hafnium molybdenum nitride HfMoN$_{2}$ in P$\bar{3}$m1, -1.6% isotropic strain within the (11$\bar{2}$0) plane by r2SCAN -> calculated band gap 0.00 eV
Ge4SSeTe2 in Pm, sheared by +2.25% between the [100] and [010] axes by GLLB-SC -> mean electron effective mass 0.32 electron masses
TaMoPt2 in Pmm2, on the lattice of WMoPt2 by r2SCAN+SOC -> density of states within about 0.2 eV of the Fermi level 0.422 states/eV per atom, mean Fermi velocity 5.554 10⁵ m/s
silver gold antimonide AgAu$_{2}$Sb in R$\bar{3}$m, at 4.5 gigapascals by optB88-vdW -> density of states within about 0.2 eV of the Fermi level 0.397 states/eV per atom
mercury boride Hg$_{2}$B in P4$_{2}$/mnm by SCAN -> calculated band gap 0.00 eV
GeSi$_{4}$ in R3m, -0.75% isotropic strain within the (0001) plane by PBEsol -> calculated band gap 0.36 eV [experiment: Si0.8Ge0.2 (alloy, amorphous): optical gap = 1.62 eV (film, hydrogenated (a-Si1-xGex:H), glow discharge)]
FeCo2PtB4 in Pm by PBEsol -> volume 8.3 Å³ per atom
yttrium scandium indium nitride YSc$_{2}$InN$_{4}$ in I$\bar{4}$m2, under uniaxial strain of +1.6% in the [110] direction by PET-OMat-S (machine-learned potential) -> energy relative to the unstrained cell 2.760 meV/atom, uniaxial stress, positive in tension 4.302 GPa
SnSi$_{2}$O$_{6}$ in C222, -0.8% isotropic strain within the (001) plane by PBEsol -> energy relative to the unstrained cell 0.678 meV/atom, mean in-plane stress, positive in tension -0.707 GPa
lead chloride PbCl$_{2}$ in Fm$\bar{3}$m by GW (G₀W₀@PBE) -> calculated band gap 4.77 eV [experiment: PbCl2 (Pnma): band gap = 4.86 eV (probably a direct gap, at an unstated temperature, from optical spectra, on microcrystals embedded in NaCl)]
Hg2SnSe2Te in Imm2 by PBEsol -> density of states within about 0.2 eV of the Fermi level 0.297 states/eV per atom
MgFeCr4O8 in Imm2 by r2SCAN -> calculated band gap 0.50 eV